{"compound": "Zn₂Ge₃O₈", "space_group": "P4₃32", "method": "DFT-r2SCAN", "share of the positive part of the expansion at 300 K that modes with a negative Grüneisen parameter cancel, by r2SCAN [%]": 2, "mean linear thermal expansion at 300 K in the full quasi-harmonic approximation by r2SCAN [10⁻⁶/K]": 5.4}
{"compound": "ZnGeTeO₆", "space_group": "P312", "method": "DFT-r2SCAN", "share of the positive part of the expansion at 300 K that modes with a negative Grüneisen parameter cancel, by r2SCAN [%]": 0.00, "mean linear thermal expansion at 300 K in the full quasi-harmonic approximation by r2SCAN [10⁻⁶/K]": 9.4}
{"compound": "Fe2CoGa", "space_group": "F-43m", "method": "DFT-r2SCAN", "share of the positive part of the expansion at 300 K that modes with a negative Grüneisen parameter cancel, by r2SCAN [%]": 0.00, "mean linear thermal expansion at 300 K in the full quasi-harmonic approximation by r2SCAN [10⁻⁶/K]": 17.4, "estimated high-temperature thermal pressure coefficient by r2SCAN [MPa/K]": 8.08}
{"compound": "Gd₃GaO₆ (gadolinium gallium oxide)", "space_group": "Cmc2₁", "method": "DFT-r2SCAN", "share of the positive part of the expansion at 300 K that modes with a negative Grüneisen parameter cancel, by r2SCAN [%]": 0.00, "mean linear thermal expansion at 300 K in the full quasi-harmonic approximation by r2SCAN [10⁻⁶/K]": 8.9, "measured": "linear thermal expansion coefficient = 9.76 10⁻⁶/K (polycrystal, 298 to 1273 K, high-temperature X-ray diffraction)"}
{"compound": "intermetallic Re₄Al₃", "space_group": "P4/nmm", "method": "DFT-r2SCAN", "share of the positive part of the expansion at 300 K that modes with a negative Grüneisen parameter cancel, by r2SCAN [%]": 0.00, "mean linear thermal expansion at 300 K in the full quasi-harmonic approximation by r2SCAN [10⁻⁶/K]": 6.1}
{"compound": "BaCaLa₂O₂F₆", "space_group": "Pmma", "method": "DFT-r2SCAN", "share of the positive part of the expansion at 300 K that modes with a negative Grüneisen parameter cancel, by r2SCAN [%]": 0.00, "mean linear thermal expansion at 300 K in the full quasi-harmonic approximation by r2SCAN [10⁻⁶/K]": 19.2, "mismatch between 17 × 10⁻⁶/K and the mean linear thermal expansion at 300 K by r2SCAN [10⁻⁶/K]": 0.2}
{"compound": "Pt₂HfO₆ (platinum hafnium oxide)", "space_group": "Pmn2₁", "method": "DFT-r2SCAN", "share of the positive part of the expansion at 300 K that modes with a negative Grüneisen parameter cancel, by r2SCAN [%]": 14, "mean linear thermal expansion at 300 K in the full quasi-harmonic approximation by r2SCAN [10⁻⁶/K]": 3.7}
{"compound": "Sn₃GeO₈", "space_group": "Immm", "method": "DFT-r2SCAN", "share of the positive part of the expansion at 300 K that modes with a negative Grüneisen parameter cancel, by r2SCAN [%]": 4, "mean linear thermal expansion at 300 K in the full quasi-harmonic approximation by r2SCAN [10⁻⁶/K]": 4.6}
{"compound": "intermetallic Ti₂Zn₃Al₃", "space_group": "Pmmm", "method": "DFT-r2SCAN", "share of the positive part of the expansion at 300 K that modes with a negative Grüneisen parameter cancel, by r2SCAN [%]": 0.00, "mean linear thermal expansion at 300 K in the full quasi-harmonic approximation by r2SCAN [10⁻⁶/K]": 12.1}